Computed values

- RbSnF3 (P21/m): HSE calculated least direct gap 4.61 eV
- SrCa2WO6 (P21): HSE calculated least direct gap 4.84 eV, calculated band gap with spin-orbit coupling 4.62 eV
- NbTeBr3 (P-1): HSE calculated least direct gap 1.91 eV
- Hg2SeO2F2 (P2/c): r2SCAN+rVV10 calculated least direct gap 3.59 eV
- RbCaAs (F-43m): HSE calculated least direct gap 2.57 eV
- CsPb2I5 (Cmmm): r2SCAN+rVV10 calculated least direct gap 1.91 eV
- Sc(SO4)Br (Pnma): HSE calculated least direct gap 4.90 eV
- SrPbAu4S4 (C2): HSE calculated least direct gap 2.58 eV
- Na2AuAs (Cmcm): HSE calculated least direct gap 0.79 eV
- KYPdSn (F-43m): HSE calculated least direct gap 1.23 eV
- NiAs-type MgTe: HSE calculated least direct gap 2.80 eV [experiment: MgTe (F-43m): band gap = 3.5 eV (quoted in the Experimental column of Table 1)]
- KCuTe (P4/nmm): r2SCAN+rVV10 calculated least direct gap 1.00 eV
- C3PO2 (P1): r²SCAN calculated least direct gap 0.06 eV
- CsVF6 (R-3): HSE calculated least direct gap 5.22 eV
- Li8Bi2O7 (C2/m): HSE calculated least direct gap 4.22 eV
- La2U3O12 (P-3m1): r²SCAN calculated least direct gap 1.74 eV